First-principles data

When GaPO4 (P3121) is measured, the band gap is 7.1 eV. G0W0 with the Bethe-Salpeter equation (from r2SCAN) predicts that α-gallium phosphate (remark: estimated for the indirect exciton, with the direct one at 7.46 eV) has a calculated E_g^opt (G0W0+BSE) of 7.33 eV.
G0W0 with the Bethe-Salpeter equation (from r2SCAN) predicts that potassium lanthanum oxide (KLaO2) (space group #166) has a calculated E_g^opt (G0W0+BSE) of 5.18 eV, a lowest G₀W₀-BSE excitation energy at Q = 0 of 5.18 eV and a calculated binding energy of the exciton associated with the optical gap of 0.67 eV.
G0W0 with the Wannier-Mott model (from r2SCAN) gives Ba3SiO3 (space group I-42m) (remark: with the binding by the Wannier-Mott model) a calculated E_g^opt (G0W0+BSE) of 1.40 eV.
In experiments on CaSiN2 (Pbca), the optical gap is 4.5 eV (at an unstated temperature, by diffuse reflectance). G0W0 with the Bethe-Salpeter equation (from r2SCAN) predicts that CaSiN2 (space group I-42d) (remark: estimated for the indirect exciton, with the direct one at 5.82 eV) has a calculated E_g^opt (G0W0+BSE) of 5.58 eV.